Calculated properties

[rev-vdW-DF2] tetragonal AgH4NO4W (I-4): volume per atom = 13.4 Å^3/atom
[AM05] hexagonal AlC2OTi4 (P-6m2): volume per atom = 11.6 Å^3/atom
[DFT-r2SCAN] Ga4NP2As (P3m1): volume per atom = 18.6 Å^3/atom
[TM] hexagonal zinc telluride (P63/mmc): volume per atom = 27.8 Å^3/atom; vs measured: ZnTe (F-43m): volume 28.08 Å³/atom (diffraction)
[PET-OMat-S (machine-learned potential)] VMnCo4Ga2 (R-3m), R-3m order with 50% unlike pairs: volume per atom = 11.9 Å^3/atom
[PET-OMat-S (machine-learned potential)] orthorhombic Co5Hf (Cmmm): volume per atom = 12.2 Å^3/atom
[PBE+U] hexagonal GeMn3NiO7 (P63): volume per atom = 11.3 Å^3/atom
[DFT-PBEsol] hexagonal C2CdGeZr4 (P-6m2): volume per atom = 17.0 Å^3/atom
[DFT-r2SCAN] trigonal NiO6SSr (P312): volume per atom = 11.5 Å^3/atom
[PET-MAD-S 1.6 (machine-learned potential)] trigonal germanium disulfide (P3121): volume per atom = 23.4 Å^3/atom; vs measured: GeS2 (I-42d): volume 22.88 Å³/atom (diffraction)
[PET-OMat-S (machine-learned potential)] rhombohedral As4Ga8NSb3 (R3m): volume per atom = 24.6 Å^3/atom
[optB88-vdW] KIrSe2 (R-3m): volume per atom = 23.0 Å^3/atom
[DFT-HSE06] orthorhombic Li3NbS2Se2 (Cmm2), -1.6% biaxial strain in the (100) plane: volume per atom = 28.9 Å^3/atom
[DFT-r2SCAN] rhombohedral BaCl3Rb (R-3): volume per atom = 39.5 Å^3/atom
[DFT-r2SCAN] orthorhombic copper indium diselenide (Ima2), C2 order: volume per atom = 24.6 Å^3/atom; vs measured: CuInSe2 (I-42d): volume 24.30 Å³/atom (293 K, diffraction)
[DFT-r2SCAN] hexagonal NaSbSr (P63/mmc), +0.5% uniaxial strain along [1-100]: volume per atom = 32.0 Å^3/atom
[DFT-r2SCAN] tetragonal Pt5SbSn (P4/mmm): volume per atom = 17.6 Å^3/atom
[EAM (force field)] tetragonal FeNi2Pt (P4/mmm): volume per atom = 11.6 Å^3/atom
[DFT (LDA)] tetragonal As2HfMn2 (I4/mmm): volume per atom = 14.3 Å^3/atom
[DFT-PBEsol] CsErCdTe3 (Cmcm), +0.75% uniaxial strain along [001]: volume per atom = 36.1 Å^3/atom; vs measured: unstrained CsErCdTe3 (Cmcm): volume 36.59 Å³/atom (293 K, diffraction)
[DFT (LDA)] cubic plutonium monoantimonide (Fm-3m): volume per atom = 28.2 Å^3/atom; vs measured: volume 30.39 Å³/atom (diffraction)
[DFT-PBEsol] zavaritskite (bismuth oxyfluoride) (P4/nmm): volume per atom = 15.1 Å^3/atom; vs measured: volume 14.57 Å³/atom (diffraction)
[HSE06+D3] trigonal Ga3SSe2 (P3m1), -1.5% biaxial strain in the (0001) plane: volume per atom = 23.5 Å^3/atom
[r2SCAN+rVV10] trigonal PtS4Ti (P-3m1): volume per atom = 19.3 Å^3/atom
[DFT-r2SCAN] orthorhombic InPd2Pt6 (Imm2): volume per atom = 15.6 Å^3/atom
[DFT-r2SCAN] orthorhombic FeNb8 (Fmmm), at 4 GPa: volume per atom = 16.7 Å^3/atom
[MACE-MPA-0 (machine-learned potential)] hexagonal Cu5Mg (P-62m): volume per atom = 13.0 Å^3/atom
[PET-OMAD-S (machine-learned potential)] Cu6PbWSe8 (F-43m): volume per atom = 22.2 Å^3/atom
[DFT-HSE06] tetragonal Li2MgS4Si (I-4), +2% biaxial strain in the (001) plane: volume per atom = 20.5 Å^3/atom
[MS1] trigonal Al6AsNP4 (P3m1), at 8 GPa: volume per atom = 17.9 Å^3/atom
[SevenNet-0 (machine-learned potential)] tetragonal BiHf2SbTi2 (I4mm): volume per atom = 21.1 Å^3/atom
[DFT-r2SCAN] orthorhombic MgN5Zr4 (Immm): volume per atom = 11.8 Å^3/atom